Formula; Symmetry; observed; Method; Remark; E_form [eV/atom]
Pb2SbTaS6; C2/m; -; SevenNet-l3i5 (machine-learned potential); -; -0.5
O4 Si1 Sn1; I-4; -; r²SCAN; doubtful: it includes the strain energy of another functional's geometry; -2.2
MgSn2ZnO4; P3m1; -; r²SCAN; doubtful: it includes the strain energy of another functional's geometry; -1.5
Br1 Cl2 P3 Zn6; P31m; -; PBE+D4; doubtful: it includes the strain energy of another functional's geometry; -0.5
S8 Sn3 Ti1; R-3m; -; PBEsol; -; -0.6
Ce3 O8 Ti1; C2/m; -; PBEsol; -; -3.3
Cd1 Fe2 Hg1; Fm-3m; -; revTPSS; "not the ground state; doubtful: it includes the strain energy of another functional's geometry"; 0.5
α-quartz GeO2; P3_221; formation enthalpy = -550 kJ/mol (298 K, thermochemical tables); PBEsol; doubtful: it includes the strain energy of another functional's geometry; -1.6
O9 Sn1 Sr3 Ti2; P-3m1; -; PBE; -; -2.8
Cd2AsI; P3m1; -; revPBE+D3; -; -0.3
As3 Cu1 Hg4; P-6m2; -; AM05; doubtful: it includes the strain energy of another functional's geometry; 0.2
Co3 Cu3 La2; Pmmm; -; RPBE; doubtful: it includes the strain energy of another functional's geometry; 0.4